Formula, Space group, Functional, Remark, Result, observed
AlSb, F-43m, RPBE, -, stiffness matrix element C33 73.7 GPa; stiffness matrix element C44 36.2 GPa; stiffness matrix element C66 36.2 GPa, C44 40.8 GPa (cubic)
BaAg2SnS4, I222, DFT (LDA), -, E_form -0.79 eV per atom, -
chalcopyrite AgGaS2, I-42d, RPBE, -, unit-cell parameter a 5.872 Å; c 10.713 Å, "a = 5.74, c = 10.26 Å (powder XRD)"
tetragonal bismuth(III) oxybromide, P4/nmm, revPBE, it relaxed far from the starting structure; the highest of several in any direction, ω_LO(q → 0) 485 cm^-1, -
chalcopyrite ZnSnAs2, I-42d, DFT-PBEsol, -, unit-cell parameter a 5.841 Å; c 11.743 Å, "a = 5.851, c = 11.704 Å (chalcopyrite, 298 K)"
FeTi, Pm-3m, DFT-PBEsol, -, volume per atom 12.4 Å³/atom, volume 13.18 Å³/atom (diffraction)
SCOC (Sr2CuO2Cl2), I4/mmm, revPBE+D3, -, volume per atom 17.5 Å³/atom, volume 17.63 Å³/atom (diffraction)
nickel (Ni), -, LAK, -, μ_spin(Ni) 0.98 μB, "ordered moment 0.6 μB (for Ni, reduced to saturation at 0 K)"